ReSnSe$_4$ in P2/m, monoclinic was studied in DFT (r2SCAN) (remark: doubtful: it includes the strain energy of another functional's geometry), where its formation energy equals -0.24 eV per atom. CuPt-ordered AlGaAs$_2$ in R3m, rhombohedral was studied in SevenNet-0 (machine-learned potential), where its formation energy equals -0.43 eV per atom. Within DFT-PBEsol, TaVC$_2$ in R$\bar{3}$m, rhombohedral (uniaxial ε_[0001] = +2.25%, ε$_⊥$ = 0) is found to have a density of states within about 0.2 eV of the Fermi level of 0.410 states/eV per atom, a mean Fermi velocity of 4.876 10⁵ m/s, an energy relative to the unstrained cell of 8.210 meV/atom and a uniaxial stress, positive in tension of 12.47 GPa. delta-WN in P-6m2 (+2% biaxial strain in the (0001) plane) was studied in DFT (LDA), where its volume equals 10.2 Å³ per atom. Experimentally, unstrained WN (P-6m2) has a volume of 10.23 Å³/atom (diffraction). Al$_5$P$_2$As$_3$ in R3m, rhombohedral was studied in PBE+D3(BJ), where its electron effective mass equals 0.35 electron masses. AlBNP in P-6m2 was studied in PBE+D3(BJ) (remark: doubtful), where its mean electronic relative permittivity equals 11.30. RhMnSi in Pnma, orthorhombic was studied in DFT-PBE, where its magnetic moment equals 1.16 μB per atom. ZnBi2Te4 in R-3m was studied in AM05 (remark: doubtful: it includes the strain energy of another functional's geometry), where its formation energy equals -0.19 eV per atom. Within DFT-PBEsol, CoFeK$_2$Se$_4$ in C2, monoclinic (+2.4% biaxial strain in (001), no Poisson relaxation) is found to have a magnetic moment of 0.13 μB per atom. TiScN$_2$ in P4/mmm, tetragonal was studied in DFT-PBEsol, where its elastic Debye temperature equals 943.3 K. Within DFT-PBEsol, Mg3Zn2CdS3Se3 in P31m (-2.4% uniaxial strain along [0001]) is found to have a static dielectric constant of 8.5. Within hybrid DFT (HSE06), SnGeTe$_2$ in R$\bar{3}$m, rhombohedral is found to have a theoretical smallest direct gap of 0.401 eV.